Calculated properties

rock salt SrO in Fm-3m by PET-OMat-S (machine-learned potential) => mean lattice thermal conductivity at 300 K 9.520 W/(m K), mean lattice thermal conductivity at 300 K with a single isotope of each element 9.546 W/(m K); vs experiment: thermal conductivity 10 W/(m K) (300 K)
2H-MoTe$_{2}$ by r²SCAN+rVV10 => mean lattice thermal conductivity at 300 K 18.59 W/(m K), lattice thermal conductivity across the c axis at 300 K 26.64 W/(m K), mean lattice thermal conductivity at 300 K with a single isotope of each element 19.92 W/(m K); vs experiment: thermal conductivity 2.5 W/(m K) (single crystal, along c, 300 K, TDTR), thermal conductivity 19 W/(m K) (single crystal, in the basal plane, 300 K, beam-offset TDTR)
MgS2 in Pa-3, -2% biaxial strain in the (001) plane by PET-OMAD-S (machine-learned potential) => mean lattice thermal conductivity at 300 K 9.625 W/(m K), mean lattice thermal conductivity at 300 K with a single isotope of each element 9.794 W/(m K)
orthorhombic InAl$_{3}$P$_{4}$ in Pmm2 by PET-OMAD-S+D3(BJ) (machine-learned potential) => mean lattice thermal conductivity at 300 K 23.41 W/(m K), mean lattice thermal conductivity at 300 K with a single isotope of each element 23.45 W/(m K)
trigonal LiInP in P-3m1 by r2SCAN => mean lattice thermal conductivity at 300 K 7.715 W/(m K), lattice thermal conductivity across the c axis at 300 K 7.790 W/(m K), lattice thermal conductivity along the c axis at 300 K 7.565 W/(m K), mean lattice thermal conductivity at 300 K with a single isotope of each element 7.737 W/(m K)
wurtzite AlN in P63mc by PET-OMat-S+D3(BJ) (machine-learned potential) => mean lattice thermal conductivity at 300 K 315.2 W/(m K), lattice thermal conductivity across the c axis at 300 K 323.6 W/(m K), lattice thermal conductivity along the c axis at 300 K 298.2 W/(m K), mean lattice thermal conductivity at 300 K with a single isotope of each element 315.6 W/(m K); vs experiment: thermal conductivity 170 W/(m K) (packaging ceramic), thermal conductivity 180 W/(m K) (substrate ceramic), thermal conductivity 170 W/(m K) (manufacturer's data)
tetragonal Cu$_{3}$AsTe$_{4}$ in I-42m, uniaxial [100] strain of +1% by PET-OMat-S (machine-learned potential) (remark: metallic, and in good metals electrons carry most of the heat; the lattice part leaves out scattering by electrons, so may be too high) => mean lattice thermal conductivity at 300 K 3.959 W/(m K), lattice thermal conductivity across the c axis at 300 K 4.289 W/(m K), lattice thermal conductivity along the c axis at 300 K 3.301 W/(m K), mean lattice thermal conductivity at 300 K with a single isotope of each element 4.011 W/(m K); vs experiment: unstrained Cu3AsTe4 (phase not stated): thermal conductivity 5.9 W/(m K) (300 K)
orthorhombic In$_{3}$Al$_{2}$Sb$_{5}$ in Imm2 by PET-MAD-S 1.6+D3(BJ) (machine-learned potential) => mean lattice thermal conductivity at 300 K 9.929 W/(m K), mean lattice thermal conductivity at 300 K with a single isotope of each element 9.973 W/(m K)
stannite Cu$_{2}$ZnSiTe$_{4}$ by PET-OMat-S (machine-learned potential) => mean lattice thermal conductivity at 300 K 5.923 W/(m K), lattice thermal conductivity across the c axis at 300 K 6.168 W/(m K), lattice thermal conductivity along the c axis at 300 K 5.433 W/(m K), mean lattice thermal conductivity at 300 K with a single isotope of each element 6.059 W/(m K)
trigonal BaZnO$_{2}$ in P3$_{1}$21 by PET-OMat-S (machine-learned potential) => mean lattice thermal conductivity at 300 K 1.821 W/(m K), lattice thermal conductivity across the c axis at 300 K 1.728 W/(m K), lattice thermal conductivity along the c axis at 300 K 2.007 W/(m K), mean lattice thermal conductivity at 300 K with a single isotope of each element 1.826 W/(m K)
Ga3AlSb4 in Amm2 by PET-MAD-S 1.6 (machine-learned potential) => mean lattice thermal conductivity at 300 K 37.66 W/(m K), mean lattice thermal conductivity at 300 K with a single isotope of each element 38.37 W/(m K)
Ca2SSe in R-3m by PET-OMAD-S (machine-learned potential) => mean lattice thermal conductivity at 300 K 9.051 W/(m K), lattice thermal conductivity across the c axis at 300 K 8.842 W/(m K), lattice thermal conductivity along the c axis at 300 K 9.469 W/(m K), mean lattice thermal conductivity at 300 K with a single isotope of each element 9.497 W/(m K)
orthorhombic CdZnO$_{2}$ in C222 by r2SCAN (remark: doubtful: two programs disagree under PBEsol) => mean lattice thermal conductivity at 300 K 9.411 W/(m K), mean lattice thermal conductivity at 300 K with a single isotope of each element 9.760 W/(m K)
rhombohedral MgCdS$_{2}$ in R3m, at 3 gigapascals by PET-MAD-S 1.6+D3(BJ) (machine-learned potential) => mean lattice thermal conductivity at 300 K 9.059 W/(m K), lattice thermal conductivity across the c axis at 300 K 10.21 W/(m K), lattice thermal conductivity along the c axis at 300 K 6.761 W/(m K), mean lattice thermal conductivity at 300 K with a single isotope of each element 9.291 W/(m K)
tiemannite (HgSe) by PBEsol (remark: doubtful) => mean lattice thermal conductivity at 300 K 1.501 W/(m K), mean lattice thermal conductivity at 300 K with a single isotope of each element 1.504 W/(m K); vs experiment: thermal conductivity 1 W/(m K) (300 K)
AlB2N3 in Cmc21, +2% biaxial strain in the (001) plane by PET-OMat-S (machine-learned potential) => mean lattice thermal conductivity at 300 K 69.08 W/(m K), mean lattice thermal conductivity at 300 K with a single isotope of each element 71.72 W/(m K)
Mg3ZnO4 in Pm-3m, +1% biaxial strain in the (001) plane by PET-MAD-S 1.6 (machine-learned potential) => mean lattice thermal conductivity at 300 K 16.25 W/(m K), lattice thermal conductivity across the c axis at 300 K 15.66 W/(m K), lattice thermal conductivity along the c axis at 300 K 17.41 W/(m K), mean lattice thermal conductivity at 300 K with a single isotope of each element 16.77 W/(m K)
rock salt GaN in Fm-3m by r2SCAN (remark: doubtful: two programs disagree under PBEsol) => mean lattice thermal conductivity at 300 K 12.58 W/(m K), mean lattice thermal conductivity at 300 K with a single isotope of each element 12.65 W/(m K); vs experiment: GaN (wurtzite, P63mc): thermal conductivity 2.3 W/(cm K) (298 K)
orthorhombic Cd$_{2}$SSe in Pmn2$_{1}$ by PET-OMat-S (machine-learned potential) => mean lattice thermal conductivity at 300 K 9.553 W/(m K), mean lattice thermal conductivity at 300 K with a single isotope of each element 9.803 W/(m K)
ZnTe by r2SCAN => mean lattice thermal conductivity at 300 K 21.55 W/(m K), mean lattice thermal conductivity at 300 K with a single isotope of each element 22.61 W/(m K); vs experiment: thermal conductivity 0.18 W/(cm K) (300 K, lattice part)
1T-ZrS$_{2}$ by r²SCAN+D3(BJ) => mean lattice thermal conductivity at 300 K 13.38 W/(m K), lattice thermal conductivity across the c axis at 300 K 18.18 W/(m K), lattice thermal conductivity along the c axis at 300 K 3.787 W/(m K), mean lattice thermal conductivity at 300 K with a single isotope of each element 13.61 W/(m K); vs experiment: thermal conductivity 2.22 W/(m K)
antifluorite Li2Te in Fm-3m by PBEsol => mean lattice thermal conductivity at 300 K 8.902 W/(m K), mean lattice thermal conductivity at 300 K with a single isotope of each element 9.673 W/(m K)
tetragonal GaAlP$_{2}$ in P-4m2, at 3 gigapascals by PET-MAD-S 1.6 (machine-learned potential) => mean lattice thermal conductivity at 300 K 55.38 W/(m K), lattice thermal conductivity across the c axis at 300 K 60.06 W/(m K), lattice thermal conductivity along the c axis at 300 K 46.01 W/(m K), mean lattice thermal conductivity at 300 K with a single isotope of each element 56.99 W/(m K)
ZnSe by PBEsol => mean lattice thermal conductivity at 300 K 20.04 W/(m K), mean lattice thermal conductivity at 300 K with a single isotope of each element 21.10 W/(m K); vs experiment: thermal conductivity 18 W/(m K) (cubic, single crystal)
chalcostibite CuSbS$_{2}$, -0.5% biaxial strain parallel to (001) by PET-MAD-S 1.6 (machine-learned potential) => mean lattice thermal conductivity at 300 K 2.723 W/(m K), mean lattice thermal conductivity at 300 K with a single isotope of each element 2.731 W/(m K); vs experiment: unstrained CuSbS2 (Pnma): thermal conductivity 1.5 W/(m K) (300 K)
cubic BeHg$_{3}$Te$_{4}$ in P-43m by PET-MAD-S 1.6 (machine-learned potential) => mean lattice thermal conductivity at 300 K 1.394 W/(m K), mean lattice thermal conductivity at 300 K with a single isotope of each element 1.401 W/(m K)
orthorhombic Cd$_{2}$Zn$_{3}$O$_{5}$ in Imm2 by PET-OMAD-S (machine-learned potential) => mean lattice thermal conductivity at 300 K 10.21 W/(m K), mean lattice thermal conductivity at 300 K with a single isotope of each element 10.65 W/(m K)
zinc blende BeTe by PET-OMat-S (machine-learned potential) => mean lattice thermal conductivity at 300 K 78.84 W/(m K), mean lattice thermal conductivity at 300 K with a single isotope of each element 158.7 W/(m K)
rhombohedral GeSiC$_{2}$ in R3m, at 10 gigapascals by PBEsol (remark: doubtful: two programs disagree under PBEsol) => mean lattice thermal conductivity at 300 K 221.5 W/(m K), lattice thermal conductivity across the c axis at 300 K 256.1 W/(m K), mean lattice thermal conductivity at 300 K with a single isotope of each element 293.4 W/(m K)
tetragonal Al$_{5}$P$_{4}$As in I-4, at 0.5 gigapascals by PET-OMat-S (machine-learned potential) => mean lattice thermal conductivity at 300 K 39.67 W/(m K), lattice thermal conductivity across the c axis at 300 K 40.07 W/(m K), lattice thermal conductivity along the c axis at 300 K 38.88 W/(m K), mean lattice thermal conductivity at 300 K with a single isotope of each element 39.67 W/(m K)
inverse spinel Zn2SnO4 in Imma by PET-OMat-S (machine-learned potential) => mean lattice thermal conductivity at 300 K 9.239 W/(m K), mean lattice thermal conductivity at 300 K with a single isotope of each element 9.406 W/(m K)
cubic Sr$_{2}$Si by PET-OMat-S (machine-learned potential) => mean lattice thermal conductivity at 300 K 6.531 W/(m K), mean lattice thermal conductivity at 300 K with a single isotope of each element 6.588 W/(m K)